How well do first-principles methods describe LiPd (P-6m2)?

Lattice constant c. Calculations give 4.15 Å with PBEsol and 4.158 Å with PBE. Measurements give 4.149 Å (diffraction).

Lattice constant a. Calculations give 2.741 Å with PBEsol and 2.797 Å with PBE. Measurements give 2.751 Å (diffraction) and 2.767 Å (diffraction).

Volume. Calculations give 14.43 Å³/atom with MACE-MPA-0 (machine-learned potential), 13.54 Å³/atom with WC, 13.48 Å³/atom with PET-OMAD-S (machine-learned potential), 14.24 Å³/atom with SevenNet-l3i5 (machine-learned potential), 14.11 Å³/atom with PBE, 13.77 Å³/atom with PET-MAD-S 1.6 (machine-learned potential), 13.72 Å³/atom with r²SCAN, 13.3 Å³/atom with PBE+D2, 13.62 Å³/atom with revTPSS, 14.14 Å³/atom with PET-OMat-S (machine-learned potential), 14.48 Å³/atom with revPBE, 13.49 Å³/atom with PBEsol and 14.02 Å³/atom with CHGNet 0.3.0 (machine-learned potential). Experiment gives 13.85 Å³/atom (diffraction), 13.70 Å³/atom (diffraction) and 13.76 Å³/atom (diffraction).